[derived from HSE06, and from the study of doping limits (r²SCAN, against HSE06's band edges)] VBaKO4 [Pnma]: doping-limit window width = 3.71 eV
[r²SCAN+rVV10] Al7TaSi16O48 [P1], NSP calculation: density = 3.05 g/cm^3, cohesive energy = 6.39 eV/atom
[r²SCAN+rVV10] Cd4Te3Se [I-42m]: donor level depth E_C − E_D (hydrogenic model) = 11.8 meV, hydrogenic donor radius = 58.6 Å, static relative permittivity ε_r screening a point charge = 10.4
[r2SCAN meta-GGA] tetragonal CeC2 [I4/mmm]: cell volume per atom = 15.5 A^3/atom; vs observed: volume = 16.21 Å³/atom (diffraction)
[r2SCAN meta-GGA] SnGa2S(111) surface [I-42d] (remark: may be polar): surface energy = 0.58 J m⁻²
[r2SCAN meta-GGA] Ni2Si3(10-13) surface [P63/mmc]: r2SCAN molecular adsorption energy of H2O = -0.70 eV
[HSE06+D3] AlZnAsSe [R3m]: heat of formation = -0.69 eV/atom
[DD-RSH-CAM, as a correction to r²SCAN+rVV10] zincblende CdTe(110) surface [F-43m]: depth of the valence band maximum below the vacuum level from DD-RSH-CAM = 5.93 eV, EA (DD-RSH-CAM) = 3.96 eV; vs observed: ionisation energy = 5.8 eV ((110) face); CdTe (F-43m): electron affinity = 4.28 eV (p-type)
[RPBE] PtFe7(110) surface [Im-3m]: RPBE molecular adsorption energy of CO = -1.53 eV
[r2SCAN meta-GGA] Ca4SiN4 [P21/c]: density = 3.04 g/cm^3, decomposition energy (negative if stable) = -8 meV/atom, cohesive energy = 4.83 eV/atom
[r2SCAN meta-GGA] Hf6C2N3 [P-31m]: modulus of elasticity in shear = 146 GPa, E = 362 GPa
[r²SCAN+U (on a learned potential's structures, which DFT didn't relax again where its forces were small, with any size correction from that potential's own relaxations)] V2MgO5 [Cmcm]: diffusion barrier of interstitial copper along the most favourable path = 0.702 eV